crystal & symmetry & system & method & remark & magnetization M [Bohr magnetons per atom] & measured \\
\hline
Heusler NbCo2Al & Fm-3m & - & DFT (r2SCAN) & - & 0.5 & saturation moment per atom = 0.3375 μB \\
triclinic copper selenite (CuSeO$_3$) & P$\bar{1}$, #2 & under 6 GPa & rVV10 & not the ground state & 0.2 & CuSeO3 (Pnma) at ambient pressure: saturation moment per atom = 0.16 μB (powder, SQUID magnetometry in 1 T) \\
monoclinic vanadium gallium oxide V$_3$GaO$_8$ & Cm, #8 & under uniaxial strain of -1.2% in the [010] direction & r²SCAN+D3(BJ) & - & 0.2 & - \\
D019 Fe3Ga & P63/mmc & +1.6% biaxial strain in the (10-10) plane, other dimensions held & hybrid DFT (HSE06) & - & 2.2 & - \\
hexagonal Ni$_3$Fe$_3$Sb$_2$As & P$\bar{6}$, #174 & - & MS0 & not the ground state & 0.8 & - \\
tetragonal PtNi$_4$ intermetallic & I4/m, #87 & uniaxial [110] strain of -4.5%, laterally clamped & DFT-PBEsol & - & 0.6 & - \\
rhombohedral MnRu$_2$Al intermetallic & R$\bar{3}$m, #166 & - & DFT (r2SCAN) & - & 0.0 & - \\
Ti3Cd2 & R-3m & - & WC & - & 0.4 & - \\
MnCo5Sb & P4/mmm & - & DFT (r2SCAN) & doubtful: it relaxed to a cell whose proportions differ from the given one's by over 8% & 1.7 & - \\
trigonal strontium vanadium zinc fluoride SrVZnF$_6$ & P312, #149 & - & r²SCAN+D3(BJ) & - & 0.3 & - \\
hexagonal titanium arsenide (TiAs) & P$\bar{6}$m2, #187 & -2% (0001) biaxial strain & AM05 & - & 0.3 & - \\
tetragonal W$_2$RuNi intermetallic & I4/mmm, #139 & in the W$_2$RuPt lattice & DFT-PBEsol & - & 0.0 & - \\
monoclinic MnPbBr$_2$I$_2$ & C2/m, #12 & in the PbCdBr$_2$I$_2$ lattice & DD-PBE0 & - & 0.8 & - \\
cubic Ti$_2$VW intermetallic & Fm$\bar{3}$m, #225 & - & r²SCAN+D3(BJ) & - & 0.8 & - \\
tetragonal Sc$_3$CoPd$_2$ intermetallic & P4/mmm, #123 & - & DFT-PBEsol & - & 0.1 & - \\
tetragonal calcium iron silicide CaFe$_2$Si$_2$ & I4/mmm, #139 & under uniaxial strain of +1% in the [100] direction & HSE12 & - & 1.2 & - \\
Heusler Co$_2$FeGe & Fm$\bar{3}$m, #225 & under uniaxial strain of -1.2% in the [110] direction & DFT (r2SCAN) & - & 1.5 & unstrained Co2FeGe (Fm-3m): saturation moment per atom = 1.42 μB (polycrystal, saturation magnetisation at 5 K) \\
La6MnZnN2 & I4/mmm & - & TM & - & 0.4 & - \\
ilmenite-type MnNiO3 & R-3 & -2% biaxial strain in the (0001) plane & DFT-PBEsol & - & 0.2 & unstrained MnNiO3 (R-3): saturation moment per atom = 0.088 μB (298 K, room temperature, not ground state) \\
orthorhombic Co$_4$Ni intermetallic & Immm, #71 & +2.4% equibiaxial strain in (100), other strain components zero & DFT (LDA) & - & 1.4 & - \\
L12 FePt3 & Pm-3m & +1.6% biaxial strain in the (001) plane, other dimensions held & r²SCAN+rVV10 & not the ground state & 1.2 & unstrained FePt3 (disordered, Fm-3m): saturation moment per atom = 1 μB (disordered by plastic deformation, 24.9 at.% Fe) \\
tetragonal Mn$_2$La$_2$O$_3$Se$_2$ & I4/mmm, #139 & - & DFT (LDA) & - & 0.0 & - \\
tetragonal Mn$_3$FeNi$_2$ intermetallic & P4/mmm, #123 & +3% equibiaxial strain in (110), other strain components zero & vdW-DF-cx & doubtful: the cells may be in different spin or electronic states, so their differences needn't come from the stated change & 2.4 & - \\
eta-manganese(II) nitride & - & under uniaxial strain of -2.4% in the [001] direction & hybrid DFT (HSE06) & - & 0.0 & - \\
cubic manganese germanide Mn$_3$Ge & Fm$\bar{3}$m, #225 & - & HISS & - & 3.2 & Mn3Ge (D0_22, I4/mmm): saturation moment per atom = 0.23 μB (298 K, composition Mn3.4Ge) \\
tetragonal Fe$_2$Al$_3$ intermetallic & I4/mmm, #139 & - & N12 & - & 0.0 & - \\
tetragonal CuNi$_2$Co$_3$ intermetallic & P4/mmm, #123 & in the PtNi$_2$Co$_3$ lattice & PBEsol+SOC & - & 1.1 & - \\
hexagonal MoNiSn intermetallic & P6$_3$/mmc, #194 & in the NbNiSn lattice & DFT-PBEsol & - & 0.0 & - \\
NiPt & R-3m & - & HLE17 & - & 0.5 & NiPt (disordered, Fm-3m): saturation moment per atom = 0.25 μB (disordered, vibrating sample magnetometer) \\
Mn3GaC & Pm-3m & - & DFT (r2SCAN) & - & 1.9 & saturation moment per atom = 0.6622 μB (powder, in a saturating field, 4.2 K, high-field magnetisation) \\
monoclinic vanadium platinum sulfide VPt$_2$S$_6$ & C2/m, #12 & in the SnPt$_2$S$_6$ lattice & r²SCAN+D3(BJ) & - & 0.1 & - \\
cubic MoNi$_2$ intermetallic & Fd$\bar{3}$m, #227 & in the NbNi$_2$ lattice & DFT (r2SCAN) & - & 0.6 & - \\